Within DFT (PBEsol), a two-dimensional structure of Ge2SSe (uniaxially strained in-plane by +1%, normal to a shortest lattice vector) (remark: without LO-TO splitting) is found to have a highest phonon wavenumber at q = 0 (without LO–TO splitting) of 309 cm^-1.
Within PET-MAD-S 1.6 (machine-learned potential), Pb7C3Ge4 (space group R3m) (remark: without LO-TO splitting) is found to have a highest phonon wavenumber at q = 0 (without LO–TO splitting) of 468 cm^-1.
Within PET-OMAD-S (machine-learned potential), Sc4In3N7 (space group R3m) (remark: without LO-TO splitting) is found to have a highest phonon wavenumber at q = 0 (without LO–TO splitting) of 631 cm^-1.
VSe2 (space group P-3m1) was studied in PBE+D3(BJ) (remark: not the ground state; without LO-TO splitting), where its highest phonon wavenumber at q = 0 (without LO–TO splitting) equals 349 cm^-1.
Within MACE-MPA-0 (machine-learned potential), Ge6SSe2Te3 (space group C2) (remark: without LO-TO splitting) is found to have a highest phonon wavenumber at q = 0 (without LO–TO splitting) of 226 cm^-1.
Within DFT (PBE), hcp rhodium metal (space group P63/mmc) (+0.8% axial strain in the [11-20] direction) (remark: without LO-TO splitting) is found to have a highest phonon wavenumber at q = 0 (without LO–TO splitting) of 238 cm^-1.
Ga2PAs (space group P3m1) was studied in PET-OMAD-S (machine-learned potential) (remark: without LO-TO splitting), where its highest phonon wavenumber at q = 0 (without LO–TO splitting) equals 336 cm^-1.
MgZn2O3 (space group I-4m2) (+2.4% (001) biaxial strain) was studied in vdW-DF-C09 (remark: without LO-TO splitting), where its highest phonon wavenumber at q = 0 (without LO–TO splitting) equals 571 cm^-1.
Within PET-MAD-S 1.6 (machine-learned potential), TiSiC2 (space group P3m1) (remark: without LO-TO splitting) is found to have a highest phonon wavenumber at q = 0 (without LO–TO splitting) of 788 cm^-1.
magnesium silver antimonide (MgAgSb) (space group F-43m) (+2.4% (001) biaxial strain) was studied in MACE-MPA-0 (machine-learned potential) (remark: without LO-TO splitting), where its highest phonon wavenumber at q = 0 (without LO–TO splitting) equals 161 cm^-1.
Pb2ZrSnO6 (space group P4/mmm) was studied in revPBE (remark: without LO-TO splitting), where its highest phonon wavenumber at q = 0 (without LO–TO splitting) equals 704 cm^-1.
Ba2HfZrO6 (space group Fm-3m) (on the lattice of Ba2ZrTiO6) was studied in SevenNet-0 (machine-learned potential) (remark: without LO-TO splitting), where its highest phonon wavenumber at q = 0 (without LO–TO splitting) equals 860 cm^-1.
Within MEAM (force field), hcp cobalt (space group P63/mmc) (remark: without LO-TO splitting) is found to have a highest phonon wavenumber at q = 0 (without LO–TO splitting) of 269 cm^-1.
InBAlN3 (space group Cm) was studied in PET-OMAD-S (machine-learned potential) (remark: without LO-TO splitting), where its highest phonon wavenumber at q = 0 (without LO–TO splitting) equals 1191 cm^-1.
ZrNbAg2 (space group Amm2) was studied in PET-OMat-S (machine-learned potential) (remark: without LO-TO splitting), where its highest phonon wavenumber at q = 0 (without LO–TO splitting) equals 184 cm^-1.
c-boron phosphide was studied in DFT (PBEsol) (remark: without LO-TO splitting), where its highest phonon wavenumber at q = 0 (without LO–TO splitting) equals 810 cm^-1. When BP (F-43m) is measured, the highest zone-centre phonon is 794 cm⁻¹ (zinc blende, 300 K, Raman scattering).
Within DFT (PBE), PZT 50/50 (Pb2ZrTiO6) (space group Amm2) (remark: without LO-TO splitting) is found to have a highest phonon wavenumber at q = 0 (without LO–TO splitting) of 689 cm^-1.
Within r2SCAN meta-GGA, MgHgSe2 (space group P3m1) (-2.25% axial strain in the [1-100] direction) (remark: without LO-TO splitting) is found to have a highest phonon wavenumber at q = 0 (without LO–TO splitting) of 274 cm^-1.
Within SevenNet-0 (machine-learned potential), In3GaN3As (space group P3m1) (+1% (11-20) biaxial strain) (remark: doubtful: it relaxed to a cell whose proportions differ from the given one's by over 8%; without LO-TO splitting) is found to have a highest phonon wavenumber at q = 0 (without LO–TO splitting) of 482 cm^-1.
rock-salt indium nitride was studied in GFN1-xTB (tight binding) (remark: without LO-TO splitting), where its highest phonon wavenumber at q = 0 (without LO–TO splitting) equals 257 cm^-1. In experiments on InN (F-43m), the highest zone-centre phonon is 457 cm⁻¹ (film, Raman scattering).
Within rSCAN, SiGe (space group Pmma) (-3% (010) biaxial strain) (remark: without LO-TO splitting) is found to have a highest phonon wavenumber at q = 0 (without LO–TO splitting) of 524 cm^-1. In the lab, Si0.5Ge0.5 (diamond-type random alloy, Fd-3m) shows a highest zone-centre phonon of 490 cm⁻¹ (film, 300 K, Raman scattering).
Si3C (space group R3m) (-3% strain along [0001], no Poisson relaxation) was studied in PET-OMAD-S (machine-learned potential) (remark: without LO-TO splitting), where its highest phonon wavenumber at q = 0 (without LO–TO splitting) equals 764 cm^-1.
Ti4S7Te (space group R3m) was studied in MACE-MPA-0 (machine-learned potential) (remark: without LO-TO splitting), where its highest phonon wavenumber at q = 0 (without LO–TO splitting) equals 344 cm^-1.
GeSnO3 (space group Amm2) (at 2.5 GPa) was studied in PET-OMat-S (machine-learned potential) (remark: without LO-TO splitting), where its highest phonon wavenumber at q = 0 (without LO–TO splitting) equals 689 cm^-1.
Within MACE-MPA-0 (machine-learned potential), ZrCrN2 (space group P-6m2) (remark: without LO-TO splitting) is found to have a highest phonon wavenumber at q = 0 (without LO–TO splitting) of 506 cm^-1.
Within MACE-MPA-0 (machine-learned potential), Ca2TiRuO6 (space group I4/m) (remark: without LO-TO splitting) is found to have a highest phonon wavenumber at q = 0 (without LO–TO splitting) of 760 cm^-1.
AlBi2FeO6 (space group R3) was studied in PET-OMat-S (machine-learned potential) (remark: without LO-TO splitting), where its highest phonon wavenumber at q = 0 (without LO–TO splitting) equals 666 cm^-1.
Within PET-OMat-S (machine-learned potential), lutetia (Lu2O3) (space group P-3m1) (remark: without LO-TO splitting) is found to have a highest phonon wavenumber at q = 0 (without LO–TO splitting) of 526 cm^-1. As measured, Lu2O3 (Ia-3) has a highest zone-centre phonon of 612 cm⁻¹ (Raman).
4H-SiC (space group P63mc) (-2.4% biaxial strain in the (0001) plane) was studied in EDIP (force field) (remark: without LO-TO splitting), where its highest phonon wavenumber at q = 0 (without LO–TO splitting) equals 1124 cm^-1. Experimentally, unstrained SiC (3-layer polytype, F-43m) has a highest zone-centre phonon of 795 cm⁻¹ (Raman).
NbFeP (space group F-43m) was studied in PET-OMat-S (machine-learned potential) (remark: without LO-TO splitting), where its highest phonon wavenumber at q = 0 (without LO–TO splitting) equals 313 cm^-1.
β-gallium selenide (space group P63/mmc) was studied in DFT-LDA (remark: without LO-TO splitting), where its highest phonon wavenumber at q = 0 (without LO–TO splitting) equals 313 cm^-1. Experimentally, GaSe (P63/mmc) has a highest zone-centre phonon of 306.4 cm⁻¹ (hexagonal layered (beta), single crystal, Raman scattering).
Within PET-OMAD-S (machine-learned potential), Ca2InSb (space group Amm2) (remark: without LO-TO splitting) is found to have a highest phonon wavenumber at q = 0 (without LO–TO splitting) of 174 cm^-1.